| Formula | Symmetry | System | Method | Remark | Result | experiment |
|---|---|---|---|---|---|---|
| Rb2PoBr6 | I4/m | Se substituting for Br (3-fold site), 1 in 24 | DD-PBE0 | - | theoretical widest gap near the Fermi level 2.939 eV; theoretical gap between filled and empty levels 2.939 eV; net spin moment of the cell 1 μB; largest spin moment on one atom 0.556 μB | - |
| ordered CuInS1.5Te0.5 | C2 | - | evGW0@r2SCAN | - | theoretical widest gap near the Fermi level 0.287 eV; theoretical gap between filled and empty levels 0.287 eV | - |
| Sc2VAlO6 | R3 | N substituting for O (site 2 of 2), 4.17% N | hybrid DFT (HSE06) | - | theoretical widest gap near the Fermi level 3.008 eV; theoretical gap between filled and empty levels 3.008 eV; net spin moment of the cell 7 μB; largest spin moment on one atom 1.614 μB | - |
| YSc2In3N6 | Cm | - | rSCAN | - | theoretical widest gap near the Fermi level 1.479 eV; theoretical gap between filled and empty levels 1.479 eV | - |
| Rb2TeO2F4 | I4/m | neutral F vacancy, 36-atom cell | hybrid DFT (HSE06) | - | theoretical widest gap near the Fermi level 2.499 eV; theoretical gap between filled and empty levels 2.499 eV; net spin moment of the cell 1 μB; largest spin moment on one atom 0.306 μB | - |
| AgAsO3 | R-3 | - | r2SCAN0 | - | theoretical widest gap near the Fermi level 3.193 eV; theoretical gap between filled and empty levels 3.193 eV | - |
| InAl4Sb5 | I-4m2 | neutral Al interstitial, 30-atom cell | hybrid DFT (HSE06) | - | theoretical widest gap near the Fermi level 0.357 eV; theoretical gap between filled and empty levels 0.000 eV | - |
| ordered W0.25Mo0.75S0.5Se1.5 | P-6m2 | - | HSE12s | - | theoretical widest gap near the Fermi level 0.833 eV; theoretical gap between filled and empty levels 0.833 eV | - |
| CsRbHgTe | F-43m | neutral Cs antisite on the Rb site, 32-atom cell | PBE0 | - | theoretical widest gap near the Fermi level 3.039 eV; theoretical gap between filled and empty levels 3.039 eV | - |
| Ca3MnNiO6 | R-3c | Sn substituting for Mn, 1 in 4 | DFT-PBEsol | not the ground state | theoretical widest gap near the Fermi level 0.880 eV; theoretical gap between filled and empty levels 0.880 eV | - |
| ordered In0.5Ga0.25Al0.25P | Amm2 | - | r2SCAN+D4 | - | theoretical widest gap near the Fermi level 1.556 eV; theoretical gap between filled and empty levels 1.556 eV | In0.5Ga0.25Al0.25P (alloy, F-43m): band gap 2.25 eV (disordered alloy, at direct-indirect crossover composition) |
| ordered Mg0.25Cd0.5Hg0.25Se | Pmm2 | neutral Cd antisite on the Hg site, 32-atom cell | DD-r2SCANH | - | theoretical widest gap near the Fermi level 1.577 eV; theoretical gap between filled and empty levels 1.577 eV | - |
| Li2BaSiSSe3 | Cm | Sb substituting for Se (site 1 of 2), 1 in 12 | hybrid DFT (HSE06) | - | theoretical widest gap near the Fermi level 1.174 eV; theoretical gap between filled and empty levels 0.917 eV; net spin moment of the cell 1 μB; largest spin moment on one atom 0.278 μB | - |
| GeS (germanium monosulfide) | - | N substituting for S in a sheet, 11.1% N | rMS-RPBEl | doubtful: a missing or small moment may come from starting with too little spin, or none | theoretical widest gap near the Fermi level 1.961 eV; theoretical gap between filled and empty levels 0.000 eV | - |
| Hf2Pt2S3Se5 | P3m1 | - | vdW-DF-C09 | - | theoretical widest gap near the Fermi level 0.271 eV; theoretical gap between filled and empty levels 0.271 eV | - |
| CaIn2TiO6 | R3 | - | DD-PBE0 | - | theoretical widest gap near the Fermi level 4.755 eV; theoretical gap between filled and empty levels 4.755 eV | - |
| ordered Cd0.5Zn0.5S0.625Te0.375 | P3m1 | neutral Te vacancy (next to 1 Cd and 3 Zn), 48-atom cell | HISS | - | theoretical widest gap near the Fermi level 1.064 eV; theoretical gap between filled and empty levels 1.064 eV | - |
| wurtz-stannite Cu2CdSiS4 | - | Na substituting for Cd, 1 in 4 | hybrid DFT (HSE06) | - | theoretical widest gap near the Fermi level 2.503 eV; theoretical gap between filled and empty levels 0.000 eV | undoped Cu2CdSiS4 (wurtz-stannite, Pmn21): band gap 2.45 eV (300 K, indirect) |
| ordered K0.5Na0.5TlBr2 | P2/m | - | TASK | - | theoretical widest gap near the Fermi level 4.847 eV; theoretical gap between filled and empty levels 4.847 eV | - |
| wurtz-stannite Ag2CdSiS4 | - | Mg substituting for Cd, 1 in 4 | r2SCAN+rVV10 | - | theoretical widest gap near the Fermi level 1.604 eV; theoretical gap between filled and empty levels 1.604 eV | undoped Ag2CdSiS4 (Pmn21): band gap 2.56 eV (powder, diffuse reflectance) |
| ordered TiPtGe0.4Si0.6 | Imm2 | vanadium substituting for Ti (site 1 of 3), 1 in 10 | hybrid DFT (HSE06) | doubtful | theoretical widest gap near the Fermi level 1.145 eV | - |
| BaZrO3 (barium zirconate) | I4/mcm | Ta substituting for Zr, 1 in 8 | MS-PBEl | - | theoretical widest gap near the Fermi level 3.339 eV; theoretical gap between filled and empty levels 0.000 eV | undoped BaZrO3 (Pm-3m): band gap 4.97 eV (powder, 295 K, diffuse reflectance) |
| Ga7Te10 | R32 | - | WC | - | theoretical widest gap near the Fermi level 0.853 eV; theoretical gap between filled and empty levels 0.853 eV | - |
| ordered Mg2Sn0.5Si0.5O4 | P3m1 | - | hybrid DFT (HSE06) | - | theoretical widest gap near the Fermi level 4.808 eV; theoretical gap between filled and empty levels 4.808 eV | - |